Simulation summary

formula & symmetry & system & lab value & method & remark & result \\
\hline
zinc-blende AlAs & F-43m & +2% biaxial strain in the (111) plane & - & MS2 & - & hole effective mass (harmonic mean over directions) 0.278 m0; strain energy 9.591 meV atom⁻¹; average in-plane stress (tensile positive) 3.258 GPa \\
tetragonal HgAlGaS4 & I-4 & - & - & PET-OMAD-S (machine-learned potential) & - & Debye temperature from elastic constants 266.4 K \\
cubic Ta3AlC & Pm-3m & - & - & DFT (PBEsol) & - & B0 220 GPa \\
tetragonal InBAs2 & P-4m2 & - & - & DFT (LDA) & - & mean atomic volume 19.5 Å³ per atom \\
alpha-Mg3Sb2 & - & -1% [11-20] uniaxial strain & - & DFT (r2SCAN) & - & theoretical minimum vertical band gap 1.751 eV \\
cubic LiPd2Sn & Fm-3m & - & volume = 15.36 Å³/atom (diffraction) & DFT (PBEsol) & - & mean atomic volume 15.3 Å³ per atom \\
Y3LuNi4Sb4 & P-43m & - & - & DFT (LDA) & doubtful: the gap is so narrow that the bands may be inverted & hole effective mass (harmonic mean over directions) 0.260 m0 \\
AlAg & P3m1 & - & - & DFT (r2SCAN) & - & ρ(300 K) 8.8 μΩ cm \\
delta-WN & P-6m2 & - & - & DFT (PBEsol) & - & basal-plane resistivity scaling figure of merit (ρ0λ) 5.393 10⁻¹⁶ Ω m²; ρ0 × λ (∥ c) 4.810 10⁻¹⁶ Ω m² \\
hexagonal NiSb & - & - & - & MACE-MPA-0 (machine-learned potential) & - & GH 57.28 GPa; Hill-averaged Young's modulus 146.1 GPa; single-crystal elastic constant C11 185.6 GPa; single-crystal elastic constant C12 90.00 GPa; single-crystal elastic constant C13 62.69 GPa; single-crystal elastic constant C33 178.1 GPa \\
3C-SiC & F-43m & -2.4% uniaxial strain along [110] & unstrained SiC (3C, F-43m): thermal conductivity = 5 W/(cm K) (298 K) & PET-MAD-S 1.6 (machine-learned potential) & - & orientation-averaged phonon thermal conductivity at 300 K 508.9 W m⁻¹ K⁻¹; orientation-averaged phonon thermal conductivity at 300 K for isotopically pure material 584.9 W m⁻¹ K⁻¹ \\
γ-ZrH & - & +0.75% shear deformation between [001] and [100] & - & DFT (PBEsol) & - & λep 0.379; electronic mean free path at T = 300 K 5.172 nm \\
rhombohedral Pb2NH & R-3m & - & - & vdW-DF2 & - & near-Fermi-level density of states (DOS, window half-width ≈ 0.2 eV) 0.167 states/eV per atom; Fermi velocity averaged over the Fermi surface 5.148 10⁵ m/s; GH 19.82 GPa; Hill-averaged Young's modulus 51.15 GPa; single-crystal elastic constant C11 80.72 GPa; single-crystal elastic constant C12 28.99 GPa \\
Ba & Im-3m & - & volume = 63.44 Å³/atom (300 K, diffraction) & DFT (PBEsol) & - & mean atomic volume 58.1 Å³ per atom \\
tetragonal Hf2ZrTaN4 & I-4m2 & - & - & DFT (r2SCAN) & - & B0 293 GPa \\
trigonal PbAlGeH & P3m1 & - & - & DFT (PBEsol) & - & near-Fermi-level density of states (DOS, window half-width ≈ 0.2 eV) 0.118 states/eV per atom \\
TiN & - & under 10 GPa pressure & TiN (Fm-3m) at ambient pressure: volume = 9.49 Å³/atom (diffraction) & MEAM (force field) & - & mean atomic volume 9.3 Å³ per atom \\
cubic BAs & F-43m & at 7.5 GPa & - & DFT (PBEsol) & - & hole effective mass (harmonic mean over directions) 0.232 m0 \\
tetragonal Sc2InN3 & I4/mmm & - & - & DFT (LDA) & doubtful & electron effective mass m* 0.28 m0 \\
NaCl-type CdSe & - & - & CdSe (phase not stated): band gap = 1.74 eV (direct, approximate) & revPBE+D3(BJ) & - & theoretical band gap Eg 0.00 eV \\
TaNb2C3 & P-3m1 & - & - & PET-MAD-S 1.6 (machine-learned potential) & - & B0 238 GPa \\
orthorhombic Rb6TeSe2 & Immm & - & - & DFT (PBEsol) & - & mass density 3.307 g cm⁻³; mean NN distance 3.471 Å; unit-cell edge length a 5.740 Å; cell parameter along the b axis 8.132 Å; unit-cell edge length c 17.18 Å; mean Se–neighbor distance (8 nearest neighbors) 3.473 Å \\
rock-salt BaS & Fm-3m & +1.5% biaxial strain in the (111) plane, other dimensions held & - & DFT (r2SCAN) & - & electron effective mass m* 0.45 m0 \\
hcp La & P63/mmc & -1.5% (10-10) biaxial strain & unstrained La (Fm-3m): volume = 37.03 Å³/atom (diffraction) & DFT (PBEsol) & - & mean atomic volume 33.8 Å³ per atom \\
TaWRuC & P-6m2 & - & - & DFT (PBEsol) & - & near-Fermi-level density of states (DOS, window half-width ≈ 0.2 eV) 0.545 states/eV per atom; GH 134.9 GPa; Hill-averaged Young's modulus 352.5 GPa; single-crystal elastic constant C11 504.9 GPa; single-crystal elastic constant C12 187.0 GPa; single-crystal elastic constant C13 199.6 GPa \\
tetragonal RhNiTi2 & P4/mmm & - & - & MACE-MPA-0 (machine-learned potential) & - & GH 32.01 GPa; Hill-averaged Young's modulus 89.78 GPa; single-crystal elastic constant C11 172.9 GPa; single-crystal elastic constant C12 126.6 GPa; single-crystal elastic constant C13 154.1 GPa; single-crystal elastic constant C33 194.5 GPa \\
trigonal TiRu3Al2 & P-3m1 & - & - & DFT (PBEsol) & - & mass density 8.305 g cm⁻³; mean NN distance 2.576 Å; unit-cell edge length a 4.258 Å; unit-cell edge length c 5.158 Å; average of the 8 shortest interatomic distances from the Ti site 2.608 Å \\
tetragonal HfTiNbN3 & I4mm & - & - & DFT (r2SCAN) & - & ΔEf -1.72 eV/atom \\
fluorite-type LaH2 & Fm-3m & +1% (001) biaxial strain & unstrained LaH2 (Fm-3m): density = 5120 kg/m³, or 5.12 g/cm³ & DFT (PBEsol) & - & mass density 5.299 g cm⁻³; mean NN distance 2.430 Å; minimum first-shell distance around La 2.430 Å; longest La bond length in the first coordination shell 2.430 Å; strain component in the direction normal to (001) -1.138 % \\
NaCl-type SrS & - & - & band gap = 4.1 eV (298 K) & GW (G₀W₀@PBE) & - & theoretical band gap Eg 3.99 eV \\
hexagonal NbCu & P63/mmc & - & - & PET-OMAD-S (machine-learned potential) & - & mean atomic volume 16.1 Å³ per atom \\
cubic Li & Fm-3m & - & volume = 21.35 Å³/atom (diffraction) & DFT (LDA) & - & mean atomic volume 18.4 Å³ per atom \\